Simulation summary

CoH₅Sr₂ (space group I4mm) by r2SCAN -> net magnetization 0.00 μ_B/atom
LuOBr (lutetium oxide bromide) (space group R3̄m) by r2SCAN+rVV10 -> net magnetization 0.00 μ_B/atom
H₃KO₅S (space group P2₁/c) by r2SCAN+rVV10 -> enthalpy of formation -1.50 eV per atom
CaZn2P2 (space group P-3m1) by r2SCAN -> mass per unit volume 4.07 g/cm3, E_coh 3.21 eV per atom
MnSb2F12 (space group P-1) by r2SCAN+U+rVV10 -> enthalpy of formation -2.59 eV per atom
perovskite potassium trifluoronickelate (space group Pm3̄m), transition: Néel by r2SCAN linear response, mean field -> T_N^MFA (linear response) 406 K
VO(PO4) (space group C2) by G0W0 with the Bethe-Salpeter equation (from r2SCAN) (remark: estimated for the indirect exciton, with the direct one at 2.80 eV) -> theoretical Eg^opt (G0W0+BSE) 2.64 eV
GaHMnNi₂ (space group P4/mmm) by r2SCAN -> enthalpy of formation -0.24 eV per atom
NaSc(CO3)2 (space group R-3) by HSE06 -> theoretical E_gap 5.98 eV
LiTiF4 (space group I41md) by r2SCAN+U -> volume per atom 11.3 Å3/atom
AcCuNb2O7 (space group Amm2) by r2SCAN -> enthalpy of formation -2.78 eV per atom
NaCrPO4 (space group C2/c) by r2SCAN+U+rVV10 -> magnetic energy difference ΔE = E_other − EFM (lowest-energy other order) -8 meV per magnetic atom
BrF₅ (bromine(V) fluoride) (space group I4) by diffusion Monte Carlo on cohesion (with LDA's fixed nodes, against r2SCAN+rVV10) -> cohesive energy correction ΔE_coh from diffusion quantum Monte Carlo -0.29 eV per atom
Eu₃NPb (space group Pm3̄m) by r2SCAN+rVV10 -> net magnetization 4.01 μ_B/atom
B₂GeO₆Sr (space group R3̄) by HSE06 -> net magnetization 0.00 μ_B/atom
LiHoF₄ (holmium lithium fluoride) (space group P4/nbm) by r2SCAN+rVV10, harmonic -> minimum optical phonon frequency at q = 0 (r2SCAN, imaginary given as negative) 100 cm^-1, maximum Γ-point phonon frequency ω_max (r²SCAN, no non-analytic term correction) 494 cm^-1, minimum r2SCAN phonon frequency at cell-doubling zone-boundary points (negative if imaginary) 23 cm^-1, largest imaginary phonon frequency (r2SCAN, given as negative, 0 if none) 0 cm^-1, maximum phonon frequency (r2SCAN) 615 cm^-1, r²SCAN mean phonon frequency 294 cm^-1
Gd2O2Se (space group P-3m1) by HSE06 -> theoretical E_gap 3.17 eV [experiment: band gap 3.6 eV (powder)]
AuInCl4 (space group C2/c) by HSE06 -> theoretical E_gap 2.83 eV
ScAsO4·2H2O (space group P21/c) by r2SCAN+rVV10 -> net magnetization 0.00 μ_B/atom
C6P2O5 (space group C2) by mBJ -> theoretical difference between the lowest direct gap and the fundamental band gap in mBJ 0.00 eV
Cs4Fe2S5 (space group P-1) by r2SCAN+rVV10 -> enthalpy of formation -1.16 eV per atom
Mn3O8 (space group P-3) by r2SCAN+U -> enthalpy of formation -1.13 eV per atom
LiSbF₆ (lithium antimony hexafluoride) (space group R3̄) by HSE06 -> theoretical E_gap 7.76 eV
AgIn₅Po₈ (space group P4̄2m) by mBJ -> theoretical difference between the lowest direct gap and the fundamental band gap in mBJ 0.00 eV
LaSe₃Ti (space group Cmcm) by r2SCAN -> maximum atomic magnetic moment μ_max 0.73 Bohr magnetons, saturation magnetization 0.00 T, magnetic energy difference ΔE = E_other − EFM (lowest-energy other order) -10 meV per magnetic atom
FLiMnO (space group P3m1) by r2SCAN+U -> energy gain of the lowest magnetic state found (collinear or noncollinear) over the trial's own order 10.3 meV per magnetic atom, energy gain of noncollinear order at fixed geometry 15.1 meV per magnetic atom, angle between the closest noncollinear magnetic moments 120 deg, noncollinear (NCL) energy gain ΔE vs. the lowest collinear (CL) state 10.3 meV per magnetic atom, energy gain of noncoplanar order over the lowest coplanar or collinear state 0.0 meV per magnetic atom, energy gain of the most stable spin configuration, collinear or otherwise, over ferromagnetic alignment 133 meV per magnetic atom
BeAl₂O₄ (beryllium aluminium oxide) (space group Pnma) by diffusion Monte Carlo on cohesion (with LDA's fixed nodes) -> E_coh (DMC) 6.36 eV per atom
KNi₂S₃ (space group R3̄m) by PBE -> enthalpy of formation -0.62 eV per atom
Mg₂P₂Zn (space group P3̄m1) by r2SCAN+rVV10 -> enthalpy of formation -0.63 eV per atom
MgMn3Co2Ni2 (space group Pn-3m) by r2SCAN -> enthalpy of formation -0.15 eV per atom
CoFe₃Lu₂ (space group R3̄m) by PBE -> mass per unit volume 10.42 g/cm3, ΔE vs. competing phases -10 meV atom⁻¹, E_coh 4.89 eV per atom, electronic DOS g(EF) 0.57 per eV per atom
As₂Na₂Ti (space group Ibam) by PBE -> net magnetization 0.00 μ_B/atom